Simulation summary

Sc10FeSnGe6 (space group No. 162)
functional: PBE
lattice parameter along the a axis: 8.295 angstrom
unit cell dimension c: 5.955 angstrom

Pd4Au3Ag2In3 (space group No. 164), under an applied pressure of 3 GPa
functional: r2SCAN
lattice parameter along the a axis: 4.567 angstrom
unit cell dimension c: 11.25 angstrom
calculated density: 12.88 g/cm3
mean nearest-neighbor separation: 2.755 angstrom
min. Au–1NN distance: 2.756 angstrom
longest Au–X distance (X = first-shell neighbor): 3.244 angstrom

PbSi2CGe2 (space group Imm2)
functional: LDA
enthalpy of formation: 0.30 eV atom⁻¹

Sr2LaMn3O9 (space group No. 12)
functional: PBE+U
maximum spin magnetic moment on a single atom: 3.500 Bohr magnetons

CsCl-type thallium monochloride
functional: MS2
volume: 27.4 Å3/atom
expt.: volume = 29.68 Å³/atom (diffraction)

GaBP2 (space group No. 156)
functional: PBE
remark: doubtful
mean high-frequency relative permittivity: 10.29
n∞ (orientational average): 3.208

Nb4AlC3 (space group No. 194), (11-20) biaxial strain, ε = -1.5%
functional: r2SCAN
lattice parameter along the a axis: 3.114 angstrom
unit cell dimension c: 23.89 angstrom
calculated density: 7.109 g/cm3
mean nearest-neighbor separation: 2.255 angstrom
min. Nb–1NN distance: 2.142 angstrom
longest Nb–X distance (X = first-shell neighbor): 2.248 angstrom
expt.: unstrained Nb4AlC3 (P63/mmc): a = 3.13, c = 24.121 Å (powder, X-ray diffraction), density = 6.98 g/cm³

MgCdHgSe3 (space group P3m1), -1.6% biaxial strain in the (11-20) plane
functional: MACE-MPA-0 (machine-learned potential)
volume: 29.0 Å3/atom

ScInN2 (space group P-6m2), +3.6% uniaxial strain along [0001]
functional: PBE
computed band-gap energy: 0.38 eV

zirconium(IV) telluride (space group No. 205)
functional: PBE+D3(BJ)
enthalpy of formation: -0.59 eV atom⁻¹
expt.: ZrTe2 (P-3m1): formation enthalpy = -294.1 kJ/mol, or -1.016 eV/atom (powder, 298.15 K, fluorine combustion calorimetry)

Sn2GeMgO4, 2D sheet
functional: PBE
hole effective mass mh* harmonically averaged over directions: 4.476 m_e

wurtzite GaSb (space group P63mc)
functional: r2SCAN
volume: 28.8 Å3/atom

Mn4CoPtNi2 (space group P4mm)
functional: PBE
density of states within about 0.2 eV of the Fermi energy: 0.583 states/eV per atom
spin polarisation near the Fermi level: -5.09 %
maximum spin magnetic moment on a single atom: 3.691 Bohr magnetons

HfZr2NbSe8 (space group Pmm2)
functional: SCAN
computed band-gap energy: 0.00 eV

AlB5N6 (space group No. 189), under uniaxial strain of -4.5% in the [1-100] direction, other dimensions fixed
functional: PET-OMat-S+D3(BJ) (machine-learned potential)
E_strain: 48.37 meV per atom
axial stress under uniaxial loading (tensile positive): -37.87 GPa

CoNiSi4 (space group No. 12), (001) biaxial strain, ε = -0.75%
functional: PBEsol
volume: 12.5 Å3/atom

Mg2CdPI2Cl (space group No. 123), under uniaxial strain of +1% in the [001] direction
functional: PBE
lattice parameter along the a axis: 5.670 angstrom
unit cell dimension c: 5.909 angstrom
calculated density: 4.207 g/cm3
mean nearest-neighbor separation: 2.835 angstrom
min. Cl–1NN distance: 2.835 angstrom
longest Cl–X distance (X = first-shell neighbor): 2.835 angstrom

CrFeCoSi (space group No. 216), under an applied pressure of 10 GPa
functional: PBE
magnetic moment: 0.65 Bohr magnetons per atom
expt.: CrFeCoSi (alloy, Fm-3m) at ambient pressure: saturation moment per atom = 0.705 μB (saturation magnetization)

Zn3SiO5 (space group No. 129)
functional: LDA
CBM effective mass: 0.28 m_e

Bi2ScAlO6 (space group No. 146)
functional: PBE+U
remark: doubtful
hole effective mass mh* harmonically averaged over directions: 2.190 m_e

monoclinic dilithium carbonate, (100) biaxial strain, ε = -0.75%
functional: PBE+D4
volume: 9.9 Å3/atom
expt.: unstrained Li2CO3 (C2/c): volume = 9.74 Å³/atom (diffraction)

ordered Si0.5Ge0.5 (space group No. 8), under an applied pressure of 3 GPa
functional: r2SCAN
remark: doubtful: so small a gap may close between the k-points
computed band-gap energy: 0.05 eV
expt.: Si0.5Ge0.5 (alloy, amorphous): optical gap = 1.43 eV (film, hydrogenated a-Si,Ge:H, about 50 at.% Ge, magnetron sputtered, Tauc plot)

magnesium orthovanadate (space group No. 64)
functional: PBE+U
volume: 11.5 Å3/atom

B20 CoSi (space group P213), -4.5% uniaxial strain along [110]
functional: GFN1-xTB (tight binding)
E_strain: 15.44 meV per atom
axial stress under uniaxial loading (tensile positive): -9.644 GPa

PbFCl (space group No. 194), under uniaxial strain of +1% in the [0001] direction, other dimensions fixed
functional: PBE
hole effective mass mh* harmonically averaged over directions: 1.094 m_e
E_strain: 0.233 meV per atom
axial stress under uniaxial loading (tensile positive): 0.427 GPa

MnCoC2O6 (space group No. 148)
functional: PET-OMat-S (machine-learned potential)
remark: without LO-TO splitting
ω_max(Γ): 1376 cm^-1

TiNbO4 (space group No. 119), under uniaxial strain of -1.6% in the [110] direction
functional: PBEsol
volume: 12.1 Å3/atom

WMoS2Se2 (space group No. 187), under an applied pressure of 6 GPa
functional: SevenNet-l3i5+D3(BJ) (machine-learned potential)
remark: without LO-TO splitting
ω_max(Γ): 448 cm^-1

anti-CdI2-type dititanium monoxide (space group No. 164)
functional: MACE-MPA-0 (machine-learned potential)
volume: 12.2 Å3/atom

Zr2Mo3C3Sn2 (space group No. 156), at the lattice parameters of Ge2Mo3C3Sn2
functional: rev-vdW-DF2
mean nearest-neighbor separation: 2.272 angstrom
first-shell ⟨d⟩ at the Zr site: 2.837 angstrom

silicon(IV) bromide (space group No. 14), under uniaxial strain of -1.5% in the [001] direction
functional: PET-MAD-S 1.6+D3(BJ) (machine-learned potential)
E_strain: 0.254 meV per atom
axial stress under uniaxial loading (tensile positive): -0.166 GPa

cobaltosic oxide (space group No. 227)
functional: WC
remark: not the ground state
magnetic moment: 0.43 Bohr magnetons per atom